First-principles data

crystal, symmetry, method, remark, result, observed
hexagonal WC, P-6m2, BEEF-vdW, -, c33 941 GPa; c44 300 GPa; c66 235 GPa, "C33 = 972 GPa (single crystal, ultrasonic pulse-echo), C44 = 328 GPa (single crystal, ultrasonic pulse-echo)"
AuBe5-type ZrNi5, F-43m, vdW-DF2, -, formation energy from the elements -0.35 eV per atom, formation enthalpy = -210 kJ/mol
wolframite-type magnesium molybdate, "P2/c, #13", HSE06+D3, -, ε(0) 14.0, "MgMoO4 (C2/m): static permittivity = 7.07 (ceramic, at microwave frequency)"
rock-salt PbSe, Fm-3m, r2SCAN0, -, c33 134 GPa; c44 19.7 GPa; c66 19.7 GPa, "C44 = 15.9 GPa (rock salt, 298 K)"
rock-salt potassium bromide, "Fm-3m, #225", LDA, -, cell parameter a 6.373 Å, "a = 6.598 Å (fcc, 298 K)"
InCl3, C2/m, SCAN, -, calculated bandgap 4.14 eV, -
cotunnite-type PbBr2, Pnma, "PET-OMat (a learned potential that was trained on PBE), at its own relaxed structure and not DFT's", in space group Cmce, formation energy from the elements -0.95 eV per atom, formation enthalpy = -278.7 kJ/mol (standard enthalpy quoted from a thermochemical table)
molybdenum, "Im-3m, #229", "PBEsol, at 300 K with vibrations, on the crystal relaxed again in that", -, volume per atom 15.4 A^3/atom, volume = 15.58 Å³/atom (diffraction)
Na2WO4, Fd-3m, HSE, -, optical permittivity ε_opt 2.63, -
wolframite-type nickel tungsten oxide, -, BLYP, -, maximum Gamma-point phonon wavenumber with the LO-TO correction 802 cm^-1, -
rock-salt calcium monosulfide, -, r2SCAN-L, -, formation energy from the elements -2.39 eV per atom, formation enthalpy = -480 kJ/mol (298 K)
CdCl2-type nickelous chloride, -, r2SCANh, -, cell parameter a 3.475 Å; unit-cell parameter c 18.040 Å, "a = 3.465, c = 17.304 Å (single crystal, single-crystal X-ray diffraction)"
K2Mg(CO3)2, R-3m, RPBE, -, volume per atom 13.7 A^3/atom, -
monoclinic chromous sulfide, -, vdW-DF3-opt2, -, spin magnetic moment of Cr 2.31 μB, "ordered moment = 3.4 μB (monoclinic, for Cr, neutron diffraction)"
TmIn3, "Pm-3m, #221", optB88-vdW, -, volume per atom 24.5 A^3/atom, volume = 22.10 Å³/atom (diffraction)
praseodymium hexaboride, "Pm-3m, #221", GGA-PBEsol, -, volume per atom 10.0 A^3/atom, volume = 10.00 Å³/atom (diffraction)
strontium dihydroxide, "Pnma, #62", r2SCANh, -, formation energy from the elements -1.98 eV per atom, formation enthalpy = -959.4 kJ/mol (298 K)
rock-salt praseodymium monoarsenide, -, GGA-PBE, -, formation energy from the elements -1.51 eV per atom, formation enthalpy = -73.4 kcal/mol (NaCl structure)
KTP-type RTP, -, BEEF-vdW, -, volume per atom 14.5 A^3/atom, volume = 14.00 Å³/atom (diffraction)
niningerite (magnesium monosulfide), -, revPBE+D3, -, ε(0) 12.9, static permittivity = 11 (rock salt)
triclinic cupric tungstate, -, vdW-DF2, -, c33 150 GPa; c44 61.9 GPa; c66 57.7 GPa, -
caesium bismuth bromide, "P-3m1, #164", HSEsol, -, formation energy from the elements -1.35 eV per atom, -
B20 PdGa, -, r2SCANh, -, cell parameter a 4.892 Å, a = 4.88 Å (FeSi type (B20))
marcasite-type osmium diphosphide, -, HSEsol, -, calculated bandgap 1.44 eV, "band gap = 1.13 eV (powder, 298 K, diffuse reflectance)"
cubic BaSnO3, Pm-3m, r2SCANh, -, K_0 165 GPa, "bulk modulus = 178 GPa (cubic perovskite, powder, high-pressure x-ray diffraction)"
chalcopyrite copper aluminum selenide, -, revPBE+D3, -, cell parameter a 5.541 Å; unit-cell parameter c 10.945 Å, a = 5.602 Å (chalcopyrite)
beryllium orthosilicate, "R-3, #148", MS2, -, formation energy from the elements -2.85 eV per atom, formation enthalpy = -2159 kJ/mol (298 K)
lutetium nickel borocarbide, "I4/mmm, #139", rVV10, -, G_iso 72.7 GPa; E_iso 193 GPa; ν_iso 0.327; c11 272 GPa; c12 156 GPa; c13 129 GPa, "C11 = 293.9 GPa (77 K, ultrasonic phase method), C12 = 163.4 GPa (77 K, ultrasonic phase method)"
rock-salt sodium fluoride, -, BLYP, -, ε(0) 5.7, static permittivity = 5.1
LaAu2Ge2, "I4/mmm, #139", r2SCANh, -, volume per atom 20.9 A^3/atom, -
MgFe2O4, Imma, r2SCAN0, -, net spin moment 0.00 Bohr magnetons per atom, "MgFe2O4 (spinel, Fd-3m): saturation moment per atom = 0.157 μB (0 K)"
calcite-type cobaltous carbonate, -, r2SCANh, in its own antiferromagnetic order, net spin moment 0.00 Bohr magnetons per atom, -